First-principles data

[DFT (PBEsol)] AlGa2N3 in Cc, monoclinic, -1.5% uniaxial strain along [100], other dimensions held: hole mass (harmonic mean over directions) = 0.517 m_e, energy relative to the unstrained cell = 3.049 meV/atom, uniaxial stress, positive in tension = -5.748 GPa
[PET-OMat-S (machine-learned potential)] Y9Sc2InN12 in C2/m, monoclinic, +3% uniaxial strain along [001]: energy relative to the unstrained cell = 11.09 meV/atom, uniaxial stress, positive in tension = 8.483 GPa
[DFT (r2SCAN)] Ge3Si3N8 in Imm2, +2% biaxial strain in the (001) plane: energy relative to the unstrained cell = 11.03 meV/atom, mean in-plane stress, positive in tension = 9.636 GPa
[PET-OMAD-S (machine-learned potential)] In2GaNAs2 in P3m1, trigonal: volume = 21.8 Å³ per atom
[DFT (PBEsol)] Ba2CeMoS6 in P4/mmm, tetragonal: density = 4.647 g/cm³, mean distance to the nearest neighbour = 2.646 Å, lattice constant a = 5.019 Å, lattice constant c = 9.970 Å, mean distance from the S site to its first shell of neighbours = 2.477 Å
[GW (G0W0 from PBEsol)] Cd2SSe in P3m1, at 1 GPa: calculated band gap = 1.43 eV
[DFT (PBE)] NbW in Cmmm, orthorhombic: lattice constant a = 3.229 Å, lattice constant b = 4.554 Å, lattice constant c = 4.605 Å, density = 13.57 g/cm³, mean distance to the nearest neighbour = 2.791 Å, shortest distance from Nb to its first shell of neighbours = 2.791 Å
[PET-OMat-S (machine-learned potential)] W2MoCrC4 in Pmm2, Pmm2 order with 67% unlike pairs: volume = 10.0 Å³ per atom
[HSE06@PBE] SrI2 in Fm-3m: calculated band gap = 4.04 eV
[DFT (PBE)] Cu in Fm-3m: volume = 12.0 Å³ per atom [measured: volume 11.50 Å³/atom (diffraction)]
[DFT (PBEsol)] CoAgIr in Imm2: volume = 14.0 Å³ per atom
[DFT (PBE)] trigonal LiNbO3, -0.5% uniaxial strain along [11-20]: lattice constant c = 14.03 Å, density = 4.517 g/cm³, mean distance to the nearest neighbour = 1.921 Å, shortest distance from Li to its first shell of neighbours = 2.071 Å, longest distance from Li to its first shell of neighbours = 2.273 Å, mean transverse strain = 0.123 % [measured: unstrained LiNbO3 (R3c): a = 5.148, c = 13.863 Å (hexagonal axes), density 4644 kg/m³, or 4.644 g/cm³ (single crystal, 277 K)]